Ba2Sb2O5 (#14); LDA; formation energy: -2.41 eV/atom
Ra2AsI (#166), uniaxially strained by -3% along [11-20], zero transverse strain; r²SCAN; lowest optical phonon at the zone centre (negative if imaginary): 49.84 cm⁻¹; mean electronic relative permittivity: 5.399; long-wavelength refractive index (mean over directions): 2.324
YZr3 (P-6m2); mBEEF; density of states within about 0.2 eV of the Fermi level: 1.050 states/eV per atom; mean Fermi velocity: 2.365 10⁵ m/s
InGaAl2N4 (#8); LDA; calculated smallest direct gap: 1.776 eV
NaScS2 (#160); PET-OMat-S (machine-learned potential); lowest optical phonon at the zone centre (negative if imaginary): 115.8 cm⁻¹
HfNbCN (#123); BEEF-vdW; formation energy: -1.11 eV/atom
Sn3Pb5O12 (#1); r2SCAN+rVV10; energy of mixing from Pb2O3 and Sn2O3 in the P21/c structure: -75.12 meV/atom
Hf5Ni (#123); PBEsol; elastic constant C33: 156.4 GPa; elastic constant C44: 65.83 GPa; Poisson's ratio (Hill average): 0.310; longitudinal speed of sound in a polycrystal: 3.773 km/s; transverse speed of sound in a polycrystal: 1.978 km/s; elastic Debye temperature: 245.0 K
ZrTi3C4 (#139); PBEsol; volume: 10.7 Å³/atom
W2RuPt3Ni2 (#69); PBEsol; bulk modulus: 301 GPa
CdO (Fm-3m), -0.8% uniaxial strain along [001]; HSE06; calculated smallest direct gap: 2.267 eV; energy relative to the unstrained cell: 0.349 meV/atom; uniaxial stress, positive in tension: -1.077 GPa [measured: CdO (Fm-3m): smallest direct gap = 2.22 eV (polycrystal, optical, degenerate n-type, annealed at 800 C, Burstein-shifted, photocurrent spectroscopy)]
AlSb (Pa-3); r²SCAN; volume: 27.0 Å³/atom [measured: AlSb (F-43m): volume = 28.86 Å³/atom (diffraction)]